The (100) facet of Au$_3$CuSn$_4$ (C2/m, No. 12) (10.8 Å thick film) was studied in LDA (remark: doubtful), where its density of states within about 0.2 eV of the Fermi level equals 0.467 states/eV per atom. A neutral oxygen monovacancy (site 3 of 4) in Bi$_2$Al$_4$O$_9$ (Pbam, No. 55) (supercell size: 30 atoms) was studied in r²SCAN, where its mean outward shift of the defect site's first shell of neighbours equals -0.042 Å and its largest shift of a host atom equals 0.418 Å. Within PBEsol, YNbO4 (P2/c) is found to have an electron effective mass of 1.83 m_e. The (111) facet of alpha-aluminium (11.7 Å thick film) was studied in LDA, where its density of states within about 0.2 eV of the Fermi level equals 0.469 states/eV per atom. A neutral Bi interstitial in Li2NbBiO6 (R3) (40-atom cell) was studied in r²SCAN, where its net spin moment of the cell equals 1 μB and its largest spin moment on one atom equals 0.189 μB. In4YGaAl6N12 (P1) was studied in HSE06 (remark: doubtful: it includes the strain energy of another functional's geometry), where its energy of mixing from In2GaAl3N6 and In2YAl3N6 in the Cm structure equals -0.842 meV/atom. MgZn$_3$SnSiO$_8$ (R3m, No. 160) was studied in PBEsol, where its static dielectric constant equals 14.3. Within PBE, a neutral Se-on-Te antisite (next to 1 Bi and 2 In) in a sheet of Bi2InSbTe3Se3 (20-atom cell) (remark: doubtful) is found to have an ionization potential of 5.44 eV. Within PET-OMat-S (machine-learned potential), Zn substituting for Ga in Th2Ga (I4/mcm) (1 in 8) is found to have a substitution energy of 0.73 eV. A neutral germanium monovacancy (4-fold site) in LiSr$_2$Ge$_3$ (Pnnm, No. 58) (supercell size: 48 atoms) was studied in PBEsol, where its density of states within about 0.4 eV of the Fermi level equals 0.288 states/eV per atom. Within PBEsol, Nb substituting for Ti (next to 2 Ag, 4 Cu and 8 Ti) in Ti2AgCu (P4mm) (1 in 16) is found to have a density of states within about 0.4 eV of the Fermi level of 0.614 states/eV per atom. Within PBE, a zirconium substitutional on scandium in ScGa$_2$AlO$_6$ (R3, No. 146) (1 of 4 replaced) (remark: doubtful) is found to have a net spin moment of the cell of 0.366 μB and a largest spin moment on one atom of 0.040 μB. Within PET-OMAD-S (machine-learned potential), Sc2GaAlSe6 (R3) is found to have a bulk modulus of 72 GPa. Within PBE+D3(BJ), HgSiCSe (R3m) is found to have a density of states within about 0.2 eV of the Fermi level of 0.345 states/eV per atom and a mean Fermi velocity of 3.462 10⁵ m/s. Sc3InN4 (P4/mmm) was studied in PBEsol, where its volume equals 11.5 Å³/atom. In experiments on Ba2BiTaO6 (R-3), the band gap is 3.2 eV (film, 40 nm, optical absorption). Within r²SCAN, a neutral tantalum monovacancy in Ba$_2$BiTaO$_6$ (R-3, No. 148) (supercell size: 40 atoms) (remark: doubtful: the moment doesn't fit the electron count, so bands are partly filled on this k-mesh) is found to have a theoretical widest gap near the Fermi level of 1.495 eV and a theoretical gap between filled and empty levels of 0.000 eV.